Y2GeSiO7 in Cm, biaxially strained by +0.5% in the (010) plane | SevenNet-l3i5 (machine-learned potential) | volume: 14.0 Å³ per atom
TiCuAl4 in Amm2, biaxially strained by +1% in the (001) plane | PBE | volume: 15.4 Å³ per atom
MgZn2O3 in Cmc21, Cmc21 ordering, 33% unlike pairs | rigid-ion Morse (force field) | volume: 11.8 Å³ per atom
InGa3Se3S in P3m1, -0.8% biaxial strain in the (0001) plane | SevenNet-l3i5+D3(BJ) (machine-learned potential) | volume: 24.8 Å³ per atom
Cd2SSe in Cm | Stillinger-Weber (force field) | volume: 26.2 Å³ per atom
cuprite (dicopper oxide), under uniaxial strain of +1.5% in the [001] direction | MACE-MPA-0+D3(BJ) (machine-learned potential) | volume: 12.8 Å³ per atom; vs lab value: unstrained Cu2O (Pn-3m): volume 12.96 Å³/atom (diffraction)
Hf2ZrO6 in Immm | PBE | volume: 11.1 Å³ per atom
TiTaWVC2 in Pm, under uniaxial strain of +2.25% in the [100] direction | PBE | volume: 12.8 Å³ per atom
HfMoP2 in Imm2 | PBE | volume: 16.2 Å³ per atom
BaAl4 in I4/mmm | PBEsol | volume: 23.1 Å³ per atom
GeSi2N4 in Cc, under uniaxial strain of +0.8% in the [100] direction | SevenNet-0+D3(BJ) (machine-learned potential) | volume: 10.2 Å³ per atom
hafnium titanate (HfTiO4) in I-4m2, biaxially strained by -0.8% in the (001) plane | PBEsol | volume: 12.6 Å³ per atom
zinc germanium dinitride (ZnGeN2) in R-3m | PBE+D3(BJ) | volume: 9.7 Å³ per atom; vs lab value: ZnGeN2 (Pna21): volume 11.40 Å³/atom (diffraction)
HfTi3O8 in Pmmm, +0.8% uniaxial strain along [010] | PBEsol | volume: 11.0 Å³ per atom
3R-YCuO2, under uniaxial strain of -0.5% in the [0001] direction | SevenNet-0 (machine-learned potential) | volume: 15.7 Å³ per atom
In2Ga2P3As in Pmm2 | PBEsol | volume: 23.3 Å³ per atom